First-principles data

Q: What does an estimate of Ce³⁺'s light (r²SCAN+U ΔSCF and a learned potential's force constants, scaled to measurement) give for BaSrOI2 (C2/m, #12)?
A: The estimated Ce³⁺ 5d→4f emission energy is 2.61 eV.

Q: What does an estimate of Ce³⁺'s light (r²SCAN+U ΔSCF and a learned potential's force constants, scaled to measurement) give for LiBaGaN2 (P21/c)?
A: The estimated Ce³⁺ 5d→4f emission energy is 1.65 eV.

Q: What does an estimate of Ce³⁺'s light (r²SCAN+U ΔSCF and a learned potential's force constants, scaled to measurement) give for lanthanum scandium aluminum oxide (La3Sc2Al3O12) (Ia-3d, #230)?
A: The estimated Ce³⁺ 5d→4f emission energy is 2.09 eV.

Q: What does an estimate of Ce³⁺'s light (r²SCAN+U ΔSCF and a learned potential's force constants, scaled to measurement) give for hingganite YBeSiO4(OH)?
A: The estimated Ce³⁺ 5d→4f emission energy is 3.35 eV.

Task: estimate the an estimate of Ce³⁺'s light (r²SCAN+U ΔSCF and a learned potential's force constants, scaled to measurement) result for calcium magnesium sulfide (CaMgS2) (R-3m, #166).
Answer: estimated Ce³⁺ 5d→4f emission energy 2.53 eV

Q: What does an estimate of Ce³⁺'s light (r²SCAN+U ΔSCF and a learned potential's force constants, scaled to measurement) give for Gd3GaO6 (Cmc21)?
A: The estimated Ce³⁺ 5d→4f emission energy is 2.54 eV.

Task: estimate the an estimate of Ce³⁺'s light (r²SCAN+U ΔSCF and a learned potential's force constants, scaled to measurement) result for orthorhombic CaHfO3 (Pnma).
Answer: estimated Ce³⁺ 5d→4f emission energy 3.29 eV

Q: What does an estimate of Ce³⁺'s light (r²SCAN+U ΔSCF and a learned potential's force constants, scaled to measurement) give for yttrium orthoaluminate (YAlO3) (Pnma, #62)?
A: The estimated Ce³⁺ 5d→4f emission energy is 3.96 eV.

Task: estimate the an estimate of Ce³⁺'s light (PBEsol ΔSCF and a learned potential's force constants, scaled to measurement) result for potassium gadolinium bromide (K3GdBr6) (P2_1/c, #14).
Answer: estimated Ce³⁺ 5d→4f emission energy 3.51 eV

Q: What does an estimate of Ce³⁺'s light (PBEsol ΔSCF and a learned potential's force constants, scaled to measurement) give for KGdI4 (P2/m)?
A: The estimated Ce³⁺ 5d→4f emission energy is 2.94 eV.

Q: What does an estimate of Ce³⁺'s light (r²SCAN+U ΔSCF and a learned potential's force constants, scaled to measurement) give for SrCaBN2Cl (Pnma, #62)?
A: The estimated Ce³⁺ 5d→4f emission energy is 2.45 eV.

Task: estimate the an estimate of Ce³⁺'s light (r²SCAN+U ΔSCF and a learned potential's force constants, scaled to measurement) result for Ba4SrH4(CN2)3 (P4/mbm, #127).
Answer: estimated Ce³⁺ 5d→4f emission energy 1.49 eV